Calculated properties

crystal  space group  case  method  mean atomic volume [Å^3/atom]  expt.
Bi4O3Te3  R3m, rhombohedral  -  MACE-MPA-0+D3(BJ) (machine-learned potential)  24.1  -
FeCoB2  Amm2  -  PET-OMat-S (machine-learned potential)  7.9  -
Pt5Ag  P4/mmm, tetragonal  biaxial ε∥ = +0.8%, (100) plane  LDA  15.1  -
Bi2AlSbTe6  Pm, monoclinic  -  r2SCAN+rVV10  32.6  -
CB4Cl6O  R3m, rhombohedral  -  HSE06+D3  23.0  volume 22.69 Å³/atom (292 K, diffraction)
orthorhombic cesium lead tribromide  -  -  PBEsol  36.6  volume 39.66 Å³/atom (293 K, diffraction)
Pt2PdNiSi4  Pm  -  BLYP  15.6  -
Hf5AgIn4  P4/mmm  -  PBEsol  20.3  -